- BaSrNb2O6 (P4/mmm, #123): MACE-MPA-0 (machine-learned potential) bulk modulus 163 GPa
- Sn2Ge2SSe3 (Pm), +1.8% shear strain between [010] and [001]: GW (G0W0 from PBE) calculated energy gap 0.85 eV
- Cd2Hg6S7Se (Cm, #8): LAK (remark: doubtful: it includes the strain energy of another functional's geometry) formation energy from the elements -0.25 eV atom⁻¹
- InGaPAs (R3m, #160), +2.4% biaxial strain in the (0001) plane: MACE-MPA-0 (machine-learned potential) volume per atom 26.1 Å^3/atom
- Ir2PtNiSi4 (Pm, #6), -3% biaxial strain in the (001) plane: DFT-PBEsol longest center-to-vertex distance in the Si coordination polyhedron 2.702 Å, lattice strain Δd/d_0 of the (001) planes 2.878 %
- W3MoC4 (Imm2, #44), +1.5% uniaxial strain along [100], other dimensions held: DFT-PBEsol electronic DOS in a window of about ±0.2 eV centered on the Fermi energy 0.168 states/eV per atom, strain energy E_s 4.393 meV per atom, longitudinal stress in uniaxial tension (+) or compression (−) 10.21 GPa
- FeSi-type RuSi, +1.5% biaxial strain in the (001) plane: DFT (LDA) volume per atom 13.0 Å^3/atom
- Y3Sc2GaN6 (P3m1, #156), -1.6% biaxial strain in the (11-20) plane: DFT-PBEsol strain energy E_s 7.681 meV per atom, mean biaxial stress (tension positive) -6.212 GPa
- NaNi2 (Fd-3m, #227): PET-OMat-S (machine-learned potential) volume per atom 14.1 Å^3/atom
- Li2Cr3OsO8 (R3m, #160): DFT-r2SCAN maximum local spin moment 2.890 μ_B
- CoCl2, 2D sheet: DFT (LDA) maximum local spin moment 2.401 μ_B
- Ta2Fe2O6F (Imma, #74): PBE+U formation energy from the elements -2.55 eV atom⁻¹
- alpha-LaC2: rev-vdW-DF2 volume per atom 16.8 Å^3/atom [experiment: volume = 16.95 Å³/atom (diffraction)]
- BN (P-6m2, #187): GW (G0W0 from PBE) calculated lowest direct band-gap energy E_dir 5.874 eV [experiment: BN (hexagonal layered, P63/mmc): smallest direct gap = 6.36 eV (film, 300 K, photocurrent excitation spectroscopy)]
- SnScSbTe4, sheet: DFT-r2SCAN (remark: doubtful) ionization potential 4.28 eV
- TaNbP2 (Pc, #7): DFT-PBEsol volume per atom 15.5 Å^3/atom
- SnSiO4 (P-421m, #113), -0.75% biaxial strain in the (001) plane: DFT-r2SCAN calculated lowest direct band-gap energy E_dir 2.457 eV
- NbW3CrN5 (P3m1), -0.5% biaxial strain in the (0001) plane: DFT-PBE (remark: doubtful) maximum local spin moment 0.693 μ_B
- NbV4GaSn2 (I4/mcm, #140): DFT-PBE maximum local spin moment 0.000 μ_B
- Y2Ru3Ni (R-3m, #166): DFT-PBEsol volume per atom 16.6 Å^3/atom
- B2 FeCo (Pm-3m, #221): DFT-r2SCAN (remark: doubtful) mean Fermi speed 5.713 10⁵ m/s
- LaCu5 (P6/mmm, #191), on the lattice of LaIr5: DFT-PBEsol electronic DOS in a window of about ±0.2 eV centered on the Fermi energy 0.664 states/eV per atom
- BaCaTi2O6 (Fm-3m), +0.75% biaxial strain in the (111) plane: vdW-DF-cx (remark: doubtful: the result may have an error that comes from the set-up or the analysis) m_h* (harmonic average over directions) 1.179 m_e
- Al4P3As (R3m): DFT-r2SCAN m_h* (harmonic average over directions) 0.363 m_e
- GeSiO4 (Cmmm, #65), +2% biaxial strain in the (100) plane: GW (G0W0 from PBE) calculated lowest direct band-gap energy E_dir 4.844 eV
- hexagonal La2O3 (P-3m1): DFT-HSE06 calculated lowest direct band-gap energy E_dir 5.497 eV [experiment: La2O3 (C-form, Ia-3): optical gap = 5.6 eV (film, onset of strong absorption, UV absorption edge)]
- Cs2NaCoF6 (Fm-3m, #225): DFT-PBEsol unit cell dimension a 8.652 Å, ρ_calc 4.734 g/cm3, mean nearest-neighbour (NN) spacing 2.214 Å, shortest Co nearest-neighbour distance 1.946 Å, longest center-to-vertex distance in the Co coordination polyhedron 1.946 Å
- In3P2As (P3m1, #156), -1% biaxial strain in the (0001) plane: DFT (LDA) lattice strain Δd/d_0 of the (0001) planes 0.574 %
- Pb2GeSi (C222, #21), on the lattice of Sn2GeSi: DFT-r2SCAN electronic DOS in a window of about ±0.2 eV centered on the Fermi energy 0.405 states/eV per atom, mean Fermi speed 11.70 10⁵ m/s
- HfZr2Ta2N5 (R-3m, #166): PET-MAD-S 1.6 (machine-learned potential) formation energy from the elements -1.58 eV atom⁻¹
- CaZrPd4Bi2 (R-3m, #166), +0.5% biaxial strain in the (0001) plane: DFT-PBE electronic DOS in a window of about ±0.2 eV centered on the Fermi energy 0.261 states/eV per atom
- TiVO4 (Cmmm, #65), -2.4% biaxial strain in the (100) plane: DFT-r2SCAN electronic DOS in a window of about ±0.2 eV centered on the Fermi energy 0.411 states/eV per atom, electron spin polarization in an energy window around E_F 100 %, maximum local spin moment 0.999 μ_B